First-principles data

tetragonal YMoSn (P4/nmm) / PBEsol+DMFT / calculated band gap: 0.00 eV
ZrZn2 (P-62m) / DFT (PBEsol) (remark: doubtful) / resistivity ρ at 300 K: 80.3 μΩ·cm
rhombohedral AgSbF6 (R-3), pressurized to 3 GPa / hybrid DFT (HSE06) / average volume per atom: 14.8 Å^3/atom [expt.: AgSbF6 (Ia-3) at ambient pressure: volume 14.70 Å³/atom (diffraction)]
monoclinic Sn2Se3 (C2/m) / hybrid DFT (HSE06) / calculated band gap: 0.00 eV
NiSi2 (Fm-3m), +2.25% biaxial strain in the (110) plane, other dimensions held / MACE-MPA-0 (machine-learned potential) / E_strain: 13.58 meV per atom / mean in-plane stress (negative in compression): 6.691 GPa
β-Ga2O3 (C2/m), (001) plane strained biaxially by -4.5%, remaining dimensions unchanged / DFT (r2SCAN) / E_strain: 59.47 meV per atom / mean in-plane stress (negative in compression): -20.73 GPa
cubic CdRhNiTl (F-43m) / HISS / lowest zone-centre optic mode frequency (negative when imaginary): 118.8 cm^-1
BaNiO3 (P63mc), -3% uniaxial strain along [11-20] / PET-OMat-S (machine-learned potential) / E_strain: 5.593 meV per atom / axial stress under uniaxial loading (tensile positive): -4.505 GPa